TiHfCN (Pmm2), Sn substituting for Ti (next to 2 C and 4 N), 1 in 8 by r2SCAN+SOC -> DOS near EF (about ±0.4 eV) 0.275 states/eV per atom
Ti3Ir2Pt, (101) film, about 11 Å thick ({301} on the underlying tetragonal axes) by DFT (PBEsol) -> DOS near EF (about ±0.2 eV) 0.979 states/eV per atom
BeZnTe2 (P-4m2) by CAM-B3LYP -> computed width of the largest electronic gap close to EF 5.105 eV, computed energy separation between the highest filled and lowest empty states 5.105 eV
monoclinic Pb3Sn2S2Te3 (Cm) by DFT (PBEsol) -> shortest interatomic distance d_min 2.902 Å
tetragonal MgWPt2 (P4/mmm), neutral Mg-site vacancy (V_Mg), pure-element reservoirs, 32-atom supercell by DFT (PBEsol) -> formation energy 1.67 eV
rhombohedral LaHfAs2 (R-3m) by r2SCAN meta-GGA -> unit cell dimension a 4.036 Å, c-axis lattice parameter 20.29 Å, volumetric mass density 8.130 g cm⁻³, mean nearest-neighbour (NN) spacing 2.818 Å, shortest interatomic distance d_min 2.751 Å
cubic NaBaIrH6 (F-43m), Cd substituting for Ir (Cd_Ir), 1 in every 4 substituted by PBE0 -> computed width of the largest electronic gap close to EF 2.517 eV, computed energy separation between the highest filled and lowest empty states 0.000 eV, net μ_spin per cell 1 Bohr magnetons, highest spin moment of any atom 0.107 Bohr magnetons
(100) orthorhombic FeCo3Pd3 surface (Imm2), 6.6 Å thick film by HSE06 hybrid DFT (remark: doubtful: it includes the strain energy of another functional's geometry) -> γ_surf 1.67 J/m2
W6PCl17 (Imm2), neutral F interstitial, 24-atom cell by SOGGA11 -> net μ_spin per cell 1 Bohr magnetons, highest spin moment of any atom 0.625 Bohr magnetons
triclinic Al2Ga4P5As (P1) by DFT (PBEsol) -> bulk modulus 83 GPa
tetragonal Nb5Mo4 (I4/mmm) by BEEF-vdW (remark: doubtful: it includes the strain energy of another functional's geometry) -> heat of formation -0.11 eV atom⁻¹
(001) monoclinic barium titanate surface (C2/c), 11.9 Å thick film by HSE06 hybrid DFT -> computed E_gap 5.35 eV; vs expt.: bulk BaTiO3 (tetragonal, P4mm): band gap = 3.3 eV
orthorhombic Ti2ZnAl3 (Cmmm) by DFT (PBEsol) (remark: without LO-TO splitting) -> highest Γ-point phonon frequency 341 cm⁻¹
orthorhombic LaLu2TaO7 (Cmcm), W substituting for Ta (W_Ta), 1 in every 4 substituted by r2SCAN+D3(BJ) -> net μ_spin per cell 1 Bohr magnetons, highest spin moment of any atom 0.518 Bohr magnetons
(001) orthorhombic Ti2MoGe6 surface (C222), 20.1 Å thick film by r2SCAN meta-GGA -> WF 3.98 eV
hexagonal ScAl2N3 (P-6m2), neutral N-site vacancy (V_N) (next to 3 Al and 2 Sc), 48-atom simulation cell by r2SCAN+D3(BJ) -> net μ_spin per cell 1 Bohr magnetons, highest spin moment of any atom 0.039 Bohr magnetons
monoclinic Ca3Ta3WN7Cl (Cm), middle pair by PET-OMat-S (machine-learned potential) (remark: doubtful: the cells may differ in a second way, such as a distortion that only some of them made, so their differences needn't come from the stated change) -> energy of the pair relative to the two isolated defects -2.416 eV
hexagonal ditantalum nitride (P-31m), Sb substituting for Ta (Sb_Ta), 1 in every 18 substituted by SevenNet-0 (machine-learned potential) -> substitutional energy 2.93 eV
monoclinic GeSi2C3 (Cm), Sb substituting for Si (Sb_Si) (3-fold site), 1 in every 12 substituted by vdW-DF3-opt2 -> computed width of the largest electronic gap close to EF 0.425 eV, computed energy separation between the highest filled and lowest empty states 0.000 eV
cubic VPt3 (Pm-3m), Ge substituting for vanadium (Ge_V), 1 in every 8 substituted by r2SCAN meta-GGA -> DOS near EF (about ±0.4 eV) 0.831 states/eV per atom, spin polarisation in the vicinity of the Fermi level 56.86 %, highest spin moment of any atom 1.794 Bohr magnetons
(110) cubic MgTiZn2 surface (Fm-3m), 6.7 Å thick film by HSE06 hybrid DFT (remark: doubtful: it includes the strain energy of another functional's geometry) -> γ_surf 1.26 J/m2
Ir2CoAl3 (P4/mmm), neutral Ir vacancy, 24-atom cell by DFT (PBEsol) -> DOS near EF (about ±0.4 eV) 0.340 states/eV per atom, spin polarisation in the vicinity of the Fermi level 8.05 %, net μ_spin per cell 1.587 Bohr magnetons, highest spin moment of any atom 0.428 Bohr magnetons
tetragonal MnAu12Ag3 (P4/mmm), neutral Ag-site vacancy (V_Ag) (site 1 of 2), 32-atom simulation cell by PBEsol+DMFT (remark: doubtful: differences from other cells or methods may come from unequal k-meshes, smearings or other settings) -> largest long-lived d-shell local moment in the paramagnetic state 4.128 Bohr magnetons, maximum instantaneous local moment of a d shell 4.196 Bohr magnetons
tetragonal MgLaPd2Ga (I-4m2) by optB88-vdW -> DOS near EF (about ±0.4 eV) 0.593 states/eV per atom
RuNi3InSi7 (P1), close pair by optPBE-vdW -> DOS near EF (about ±0.4 eV) 0.294 states/eV per atom
tetragonal AuCu2In (I-4m2) by HSE06 hybrid DFT -> DOS near EF (about ±0.4 eV) 0.236 states/eV per atom
orthorhombic strontium orthostannate (Cmce), W substituting for Sr (W_Sr), 1 in every 8 substituted by HSE06 hybrid DFT -> computed width of the largest electronic gap close to EF 2.335 eV, computed energy separation between the highest filled and lowest empty states 2.335 eV; vs expt.: undoped Sr2SnO4 (Cmce): optical gap = 4.6 eV (roughly, at an unstated temperature, by optical absorption)
Zr3Pd12In (P4/mmm), neutral Zr vacancy (site 1 of 2), 32-atom cell by r2SCAN+SOC -> DOS near EF (about ±0.4 eV) 0.537 states/eV per atom
tetragonal Pd4CuAl3 (P4/mmm) by PET-OMAD-S (machine-learned potential) -> bulk modulus 158 GPa
(100) tetragonal SmPt2Ge2 surface (P4/nmm), 4.3 Å thick film by PBEsol+SOC -> WF 3.97 eV
rhombohedral Mg2Cd3Te5 (R3m) by r2SCAN meta-GGA -> heat of formation -0.76 eV atom⁻¹
(110) tetragonal Ta5Fe surface (P4/mmm), 6.7 Å thick film by EAM (force field) -> γ_surf 2.05 J/m2